Simulation summary

zinc-blende Sn₀.₅Ge₀.₅ by LDA (remark: without LO-TO splitting) → top zone-centre optical mode 239 cm^-1
AgCu₂Rh (P3m1) by PET-OMat-S (machine-learned potential) (remark: without LO-TO splitting) → top zone-centre optical mode 238 cm^-1
HgSeTe₂Zn₂ (I4̄m2) by PET-OMAD-S (machine-learned potential) (remark: without LO-TO splitting) → top zone-centre optical mode 191 cm^-1
CMo₂N₂Nb (I4mm) by SevenNet-l3i5 (machine-learned potential) (remark: doubtful: it relaxed to a cell whose proportions differ from the given one's by over 8%; without LO-TO splitting) → top zone-centre optical mode 691 cm^-1
wurtzite gallium nitride, +0.75% (0001) biaxial strain by PBEsol (remark: without LO-TO splitting) → top zone-centre optical mode 674 cm^-1 [experimental value: unstrained GaN (P63mc): highest zone-centre phonon 692 cm⁻¹ (300 K, inelastic x-ray scattering)]
diplatinum silicide (I4/mmm) by r2SCAN (remark: without LO-TO splitting) → top zone-centre optical mode 333 cm^-1
TiAl3-type Pd₃Tl by PET-OMAD-S (machine-learned potential) (remark: without LO-TO splitting) → top zone-centre optical mode 189 cm^-1
MoN₂Ta (P6̄m2) by PET-OMat-S (machine-learned potential) (remark: without LO-TO splitting) → top zone-centre optical mode 607 cm^-1